At the GGA-PBE level, ordered SrZr0.5Ti0.5O3 (space group I4/m, #87) shows a mean atomic volume of 13.2 Å3/atom. According to GGA-PBE, ferroelectric lithium metaniobate (space group R3c, #161) has a mean atomic volume of 10.9 Å3/atom. In the lab, LiNbO3 (R3c) shows a volume of 10.62 Å³/atom (293 K, diffraction). According to GGA-PBEsol, CdPbTe2 (space group R-3m, #166) has a mean atomic volume of 30.1 Å3/atom. At the GGA-PBEsol level, Al2AsBi (space group R3m) shows a mean atomic volume of 27.6 Å3/atom. At the GGA-PBE level, Ag5PS4ICl (space group Pm, #6) shows a mean atomic volume of 23.5 Å3/atom. According to GGA-PBE, Fe3W2MoGe2 (space group Pmmm, #47) has a mean atomic volume of 14.0 Å3/atom. According to GGA-PBE, ordered Ge0.75Si0.25 (space group R3m, #160) has a mean atomic volume of 22.9 Å3/atom. According to MS2, Li4SO (space group P4/mmm, #123) has a mean atomic volume of 11.6 Å3/atom. According to r²SCAN, ordered Sn0.25Si0.75O2 (space group C2, #5) has a mean atomic volume of 15.1 Å3/atom. At the MACE-MPA-0 (machine-learned potential) level, ordered Zr0.5Ti0.5Si2 (space group F222, #22) shows a mean atomic volume of 15.3 Å3/atom. At the SevenNet-0 (machine-learned potential) level, Ga2NAs (space group P-4m2, #115) shows a mean atomic volume of 17.4 Å3/atom. According to PET-MAD-S 1.6+D3(BJ) (machine-learned potential), ZnCd2S2Se (space group P3m1, #156) has a mean atomic volume of 24.1 Å3/atom. According to GGA-PBEsol, PdIr3 (space group Pm-3m, #221) has a mean atomic volume of 14.2 Å3/atom. According to GGA-PBEsol, TaMn2Al (space group Fm-3m) has a mean atomic volume of 13.0 Å3/atom. According to rev-vdW-DF2, 2H-molybdenum(IV) telluride (space group P6_3/mmc, #194) has a mean atomic volume of 25.6 Å3/atom. In experiments on it, the volume is 24.96 Å³/atom (diffraction). At the PET-OMat-S (machine-learned potential) level, Ru2TaScSi2 (space group Pmn2_1, #31) shows a mean atomic volume of 15.4 Å3/atom. At the DFT-LDA level, CuH2 (space group P4_2/mnm, #136) shows a mean atomic volume of 7.0 Å3/atom. According to GGA-PBE, Zn6VTi (space group P4/mmm, #123) has a mean atomic volume of 14.5 Å3/atom. At the r2SCAN+D3(BJ)-ATM level, Al6As5P (space group P31m, #157) shows a mean atomic volume of 22.2 Å3/atom. According to GGA-PBEsol, copper germanium selenide (space group Cc, #9) has a mean atomic volume of 21.3 Å3/atom. Measurements on it find a volume of 21.48 Å³/atom (293 K, diffraction). According to GGA-PBE, PdSe2 (space group Pa-3) has a mean atomic volume of 20.5 Å3/atom. Measurements on PdSe2 (Pbca) find a volume of 21.20 Å³/atom (diffraction). According to MACE-MPA-0 (machine-learned potential), ordered Si0.5Ge0.5O2 (space group Cmmm, #65) has a mean atomic volume of 8.9 Å3/atom. At the GGA-PBE level, VTiO4 (space group I-4m2, #119) shows a mean atomic volume of 11.3 Å3/atom. At the SevenNet-0 (machine-learned potential) level, GaCs2BSe6 (space group P2_1, #4) shows a mean atomic volume of 33.4 Å3/atom.